Computed values

[PET-MAD-S 1.6 (machine-learned potential)] orthorhombic zinc germanium dinitride: average volume per atom = 11.3 A^3/atom [experimental value: volume 11.40 Å³/atom (diffraction)]
[r²SCAN] Cs2TaOBr4Cl (I4mm): average high-frequency dielectric constant = 3.017, long-wavelength refractive index n_∞ averaged over polarisation directions = 1.737, n_e − n_o = -0.118
[r²SCAN] Ge2Si7C (R3m): average volume per atom = 18.6 A^3/atom
[HSE06] ZrAg5 (Cmmm) (remark: without LO-TO splitting): ω_max(Γ) = 161 cm⁻¹
[vdW-DF3-opt2] Cd2YPO6 (R-3): calculated direct gap E_g,dir = 1.979 eV
[HSE06+D3] N (elemental nitrogen) (P63/mmc), under 1 GPa pressure (remark: doubtful: two programs disagree under rVV10): unit-cell parameter c = 7.152 angstrom, min. N–1NN distance = 1.102 angstrom, distance from nitrogen to the furthest atom in its first coordination sphere = 1.102 angstrom, ΔV/V = -14.32 % [experimental value: N (hexagonal, P63/mmc) at ambient pressure: a = 4.04, c = 6.63 Å]
[r²SCAN] CsRbBr2F2 (I4mm), at 2 GPa: minimum optical phonon frequency ω_min at the Γ point (imaginary modes negative) = 31.99 cm⁻¹, average high-frequency dielectric constant = 2.848, long-wavelength refractive index n_∞ averaged over polarisation directions = 1.688, n_e − n_o = 0.406
[PBEsol] OsIr7 (Fm-3m): formation energy from the elements = 0.01 eV atom⁻¹
[r²SCAN] TiRh2In (Fm-3m), at the lattice parameters of MgRh2In (remark: without LO-TO splitting): ω_max(Γ) = 204 cm⁻¹
[r²SCAN] Ga2Se2Te (I41md), -1.5% (110) biaxial strain: minimum optical phonon frequency ω_min at the Γ point (imaginary modes negative) = 45.71 cm⁻¹
[PBEsol] CrB-type yttrium monosilicide (Cmcm), +1.6% uniaxial deformation along [100]: density of states within about 0.2 eV of the Fermi energy = 0.519 states/eV per atom, Fermi velocity averaged over the Fermi surface = 4.398 10⁵ m/s, energy relative to the unstrained structure = 2.324 meV atom⁻¹, stress along the uniaxial loading direction (positive for tension) = 2.247 GPa
[HSE06+BSE] Cs2H2FCl3 (Fmm2), +1.2% uniaxial deformation along [100]: binding energy E_b of the lowest-energy direct exciton = 1.020 eV, photon energy of the first optically allowed exciton resonance = 5.085 eV, refractive index at 589 nm including excitonic effects = 1.683
[PBEsol] Rb2K2AuICl2 (P2/m): effective mass of electrons = 0.60 m0
[WC] CaCu2SiAs (I4mm): calculated energy gap = 0.00 eV
[r²SCAN] Na2SnF6 (sodium hexafluorostannate(IV)) (P-31m): minimum optical phonon frequency ω_min at the Γ point (imaginary modes negative) = 72.60 cm⁻¹, average high-frequency dielectric constant = 1.957, long-wavelength refractive index n_∞ averaged over polarisation directions = 1.399, n_e − n_o = 0.002
[HSE06] NbRh2 (Cmmm): density of states within about 0.2 eV of the Fermi energy = 0.419 states/eV per atom, Hill-averaged shear modulus G_H = 104.0 GPa, E_VRH = 276.3 GPa, Poisson's ratio (Hill) = 0.329, longitudinal wave velocity of the polycrystalline aggregate = 6.022 km/s, S-wave velocity of the polycrystalline material = 3.039 km/s
[HSE06] W3TiC4 (Amm2): formation energy from the elements = -0.17 eV atom⁻¹
[revTPSS] Pb2AlTaO6 (Fm-3m): effective mass of electrons = 0.26 m0
[LDA] Ba2PtCuN (P4/mmm): density of states within about 0.2 eV of the Fermi energy = 0.396 states/eV per atom
[r2SCAN+D4] MgCd5Se2Te4 (P3m1): average volume per atom = 32.4 A^3/atom
[PBEsol] GaAsO4 (gallium(III) arsenate) (Cmmm): bulk modulus B_0 = 201 GPa
[r²SCAN] ScInAlN3 (P3m1), -2.25% strain along [1-100], no Poisson relaxation: calculated direct gap E_g,dir = 2.539 eV
[HSE06] SbAlF6 (R-3) (remark: without LO-TO splitting): ω_max(Γ) = 615 cm⁻¹
[PBEsol] Y2ZrZn3 (C2/m): average volume per atom = 20.3 A^3/atom
[LDA] cubic aluminum monophosphide, +2.4% uniaxial deformation along [111] (remark: without LO-TO splitting): ω_max(Γ) = 435 cm⁻¹ [experimental value: unstrained AlP (F-43m): zone-centre TO phonon 54.6 meV (300 K)]
[HISS] TiCuAl (Imma): calculated energy gap = 0.00 eV
[PBE0-1/3] Li2YScSe4 (P2/m): calculated energy gap = 3.42 eV
[evGW0@r2SCAN] Tl2Ga2S3Te (P3m1): calculated direct gap E_g,dir = 0.757 eV
[HSE06+BSE] YCuOS (P4/nmm), under 5 GPa pressure: refractive index at 589 nm including excitonic effects = 2.716
[PET-OMat-S (machine-learned potential)] KGeBi (R3m): bulk modulus B_0 = 21 GPa
[M06-SX] CSe2 (carbon diselenide) (C2/c): calculated energy gap = 2.88 eV
[PBEsol] Al5PAs3Sb (Imm2) (remark: doubtful): direction-averaged hole mass m_h (harmonic mean) = 0.259 m0